DFT results

At the GGA-PBE level, Sr2CoWS6 (space group Fm-3m) (at 4 GPa) shows a cell length a of 9.259 Å, a density of 5.108 g/cm^3, a mean NN distance of 2.482 Å, a smallest first-neighbour distance of sulfur of 2.274 Å, a d_max from S to its first coordination shell of 2.356 Å and a relative volume change of -4.823 %.

At the MACE-MPA-0 (machine-learned potential) level, A15 niobium stannide (space group Pm-3n) shows an atomic volume of 19.0 Å3/atom. Experimentally, it has a volume of 18.49 Å³/atom (diffraction).

According to GGA-PBE, lithium niobium bismuth oxide (Li2NbBiO6) (space group R3) (remark: doubtful: it includes the strain energy of another functional's geometry) has a formation energy of -1.78 eV per atom.

At the PET-OMAD-S (machine-learned potential) level, In2YAlN4 (space group P3m1) (+2.25% biaxial strain in the (0001) plane) shows an energy difference ΔE with respect to the unstrained lattice of 9.458 meV/atom and an average in-plane stress (tensile positive) of 4.490 GPa.

At the GGA-PBE level, CuGaS2 (space group P3m1) (-4.5% biaxial strain in the (0001) plane) shows a cell length a of 3.645 Å, a length of lattice vector c of 6.433 Å, a density of 4.429 g/cm^3, a mean NN distance of 2.249 Å, a smallest first-neighbour distance of copper of 2.252 Å and a d_max from Cu to its first coordination shell of 2.286 Å. Experimentally, unstrained CuGaS2 (chalcopyrite, I-42d) has a density of 4.35 g/cm³.

At the HSE level, a sheet of InSe (-2% biaxial strain in its plane) shows an electron affinity (EA) of 4.01 eV.

According to GGA-PBEsol, indium selenide (In6Se7) (space group P21/m) has an atomic volume of 25.2 Å3/atom. When In6Se7 (P21) is measured, the volume is 25.55 Å³/atom (diffraction).

At the GGA-PBEsol level, AgAu4In intermetallic (space group P-6m2) shows an atomic volume of 17.9 Å3/atom.

According to GGA-PBEsol, lead hafnium zirconium oxide (Pb2HfZrO6) (space group Fm-3m) (remark: without LO-TO splitting) has an ω_max(Γ) of 847 1/cm.

According to r²SCAN, ScGe2SbTe5 (space group P3m1) has a calculated direct gap Eg,dir of 0.354 eV.

At the GGA-PBEsol level, MoNbTi2O8 (space group C2/m) (-1% biaxial strain in the (010) plane) shows an electronic density of states near the Fermi level (within about 0.4 eV) of 0.439 states/eV per atom, a spin polarization around the Fermi energy of 21.57 %, a largest on-site spin moment of 1.215 μB, an energy difference ΔE with respect to the unstrained lattice of 2.611 meV/atom and an average in-plane stress (tensile positive) of -3.750 GPa.

At the GGA-PBE level, molybdenum antimonide (MoSb) (space group P-6m2) shows a density of 9.038 g/cm^3, a mean NN distance of 2.742 Å, a cell length a of 3.579 Å, a length of lattice vector c of 3.606 Å and an average Sb-site bond length (6 nearest neighbors) of 2.742 Å.

According to PET-OMat-S (machine-learned potential), Al8P5As2Sb (space group R3m) (remark: without LO-TO splitting) has an ω_max(Γ) of 454 1/cm.

At the PET-OMat-S (machine-learned potential) level, PdNi3Ge2Si2 (space group Pm) shows a K0 of 142 GPa.

At the GGA-PBEsol level, InNbO2Te2 (space group P21) (uniaxially strained by +2% along [001], zero transverse strain) shows an energy difference ΔE with respect to the unstrained lattice of 1.587 meV/atom and an axial stress under uniaxial loading (tensile positive) of 1.358 GPa.

According to GGA-PBEsol, rock-salt magnesia (+3% biaxial strain in (111), no Poisson relaxation) has a ⟨ε∞⟩ of 3.250, a directionally averaged long-wavelength refractive index of 1.803 and a signed birefringence (nε − nω) of -0.012. Experiment gives unstrained MgO (Fm-3m) a refractive index of 1.7366 (at 589 nm, isotropic). Experiment gives unstrained MgO (NaCl type, Fm-3m) an electronic permittivity of 2.95 (infrared reflectivity oscillator fit).

At the PET-OMat-S (machine-learned potential) level, 2H-silicon carbide (space group P63mc) (wurtzite-type initial configuration) shows a relative energy E_rel (reference: P3m1 structure) of 7.25 meV/atom.

According to LDA, ordered Mg0.25Zn0.75O (space group Pm) has an average electron effective mass of 0.20 m₀.

At the vdW-DF level, Fe6CoNi intermetallic (space group Amm2) (-0.5% (001) biaxial strain) shows a calculated band gap of 0.00 eV.

According to GGA-PBE, Y2GeSnO7 (space group Cm) has an average electron effective mass of 0.46 m₀.

At the MS2 level, hexagonal BaVSe3 (spins antiparallel between neighbouring (0001) planes) shows a magnetic moment per atom of 0.00 Bohr magnetons per atom.

At the PET-MAD-S 1.6 (machine-learned potential) level, potassium aluminum tetrafluoride (space group I-4m2) shows a Hill shear modulus of 11.14 GPa, a VRH-averaged elastic modulus E of 29.32 GPa, a stiffness matrix element C11 of 49.27 GPa, a stiffness matrix element C12 of 25.66 GPa, a stiffness matrix element C13 of 15.15 GPa and a stiffness matrix element C33 of 35.85 GPa.

According to SevenNet-l3i5+D3(BJ) (machine-learned potential), willemite-II silicon nitride (-1% (111) biaxial strain) has an energy difference ΔE with respect to the unstrained lattice of 3.757 meV/atom and an average in-plane stress (tensile positive) of -6.381 GPa.

At the rev-vdW-DF2 level, CdPSe3 (space group R-3) (+2% biaxial strain in the (0001) plane) shows an energy difference ΔE with respect to the unstrained lattice of 5.805 meV/atom and an average in-plane stress (tensile positive) of 1.828 GPa.